Q: What does PW91 give for PtCu [Pm-3m, #221] (P = 12 GPa)?
A: The average DOS within approximately ±0.2 eV of the Fermi level is 1.009 states/eV per atom and the average Fermi velocity is 3.186 10⁵ m/s.

Q: What does LDA give for B2 InY [Pm-3m, #221]?
A: The average DOS within approximately ±0.2 eV of the Fermi level is 0.464 states/eV per atom and the average Fermi velocity is 4.015 10⁵ m/s.

Task: estimate the revPBE result for Cu3Au-type Pt3Sn.
Answer: average DOS within approximately ±0.2 eV of the Fermi level 0.312 states/eV per atom and average Fermi velocity 2.982 10⁵ m/s

Task: estimate the PBEsol result for cubic lanthanum titanium trioxide.
Answer: average DOS within approximately ±0.2 eV of the Fermi level 0.394 states/eV per atom

Q: What does PBE give for MnRhNiSi [F-43m]?
A: The average DOS within approximately ±0.2 eV of the Fermi level is 0.781 states/eV per atom, the average Fermi velocity is 3.566 10⁵ m/s, the spin polarization near E_F is -33.31 % and the largest local magnetic moment (spin contribution) is 3.378 Bohr magnetons.

Task: estimate the LDA result for cubic perovskite SRO (remark: not the ground state; doubtful).
Answer: average DOS within approximately ±0.2 eV of the Fermi level 0.980 states/eV per atom, spin polarization near E_F 3.06 % and largest local magnetic moment (spin contribution) 0.138 Bohr magnetons
Experimentally, SrRuO3 (Pnma) has an ordered moment of 1.4 μB (for Ru, at a low temperature, by neutron diffraction, on a powder).

Q: What does PBE+rVV10L give for NiAs-type MoN [P63/mmc]?
A: The average DOS within approximately ±0.2 eV of the Fermi level is 0.483 states/eV per atom and the average Fermi velocity is 6.899 10⁵ m/s.

Q: What does RPBE give for ScNi5 [P6/mmm, #191] (-0.8% axial strain in the [0001] direction)?
A: The average DOS within approximately ±0.2 eV of the Fermi level is 0.966 states/eV per atom, the spin polarization near E_F is -39.20 %, the largest local magnetic moment (spin contribution) is 0.412 Bohr magnetons, the strain energy is 0.755 meV per atom and the uniaxial stress σ (positive in tension) is -2.086 GPa.

Q: What does PBE give for TaNbRu5Co [Immm, #71] (+1.5% axial strain in the [100] direction)?
A: The average DOS within approximately ±0.2 eV of the Fermi level is 1.179 states/eV per atom, the strain energy is 3.219 meV per atom and the uniaxial stress σ (positive in tension) is 4.647 GPa.

Task: estimate the PBEsol result for CaCu5 [P6/mmm].
Answer: average DOS within approximately ±0.2 eV of the Fermi level 0.422 states/eV per atom and melting temperature T_m 1260 K
In the lab, it shows a melting point of 1223 K.

Q: What does PBE give for ordered Cd0.8Zn0.2O [R-3m, #166] (remark: doubtful)?
A: The average DOS within approximately ±0.2 eV of the Fermi level is 0.027 states/eV per atom.

Task: estimate the optB88-vdW result for MgGeSb2 [R-3m, #166].
Answer: average DOS within approximately ±0.2 eV of the Fermi level 0.582 states/eV per atom and average Fermi velocity 7.160 10⁵ m/s

Q: What does rSCAN give for TiWSe2 [P-3m1]?
A: The average DOS within approximately ±0.2 eV of the Fermi level is 0.708 states/eV per atom and the average Fermi velocity is 3.958 10⁵ m/s.

Q: What does GFN1-xTB (tight binding) give for NbPtSe4 [P2/m, #10] (P = 2 GPa)?
A: The average DOS within approximately ±0.2 eV of the Fermi level is 1.069 states/eV per atom.

Q: What does WC give for YS [Fm-3m] (on the lattice of LaS)?
A: The average DOS within approximately ±0.2 eV of the Fermi level is 0.569 states/eV per atom and the average Fermi velocity is 7.211 10⁵ m/s.

Q: What does r2SCAN+SOC give for InBSb2 [P3m1, #156] (P = 3 GPa)?
A: The average DOS within approximately ±0.2 eV of the Fermi level is 0.203 states/eV per atom and the average Fermi velocity is 4.793 10⁵ m/s.